compound  symmetry  system  theory  remark  result  expt.
AgBr$_6$K$_2$W  Fm$\bar{3}$m, #225  pressure: 1 GPa  DFT (PBEsol)  -  average DOS within approximately ±0.2 eV of the Fermi level 1.131 states/eV per atom  -
CGeSe$_4$  C2/m, #12  pressure: 1.5 GPa  DFT (PBEsol)  -  volume 24 A^3/atom  -
Se$_2$Si  Ibam, #72  -  HSE06@PBE  -  computed electronic band gap 2.4 eV  Se2Si (phase not stated): band gap 2.4 eV
Cu$_2$TiZr  P4mm, #99  -0.5% (001) biaxial strain  MACE-MPA-0 (machine-learned potential)  -  E$_{strain}$ 0.150 meV per atom; avg. in-plane stress (+ = tension) -0.296 GPa  -
CuAu-I ordered As$_2$GaIn  -  -  DFT (PBEsol)  -  crystallographic density D$_x$ 5.476 g/cm3; mean nearest-neighbour (NN) spacing 2.512 Å; lattice parameter a 4.146 Å; cell length c 5.900 Å; d$_{min}$(Ga–any atom) 2.478 Å  -
B$_6$Sr  Pm$\bar{3}$m, #221  uniaxial strain ε = -2.4% along [110]  vdW-DF-C09  without LO-TO splitting  top zone-centre optical mode 1278 cm⁻¹  -
Rb2ZrF6  P-3m1  -  DFT (PBE)  -  mean electronic dielectric constant ε$_∞$ 2.152; n$_∞$ (orientational average) 1.467; optical birefringence (extraordinary minus ordinary) -0.017  -
hcp Ru  -  -  AM05  -  volume 13 A^3/atom  volume 13.55 Å³/atom (diffraction)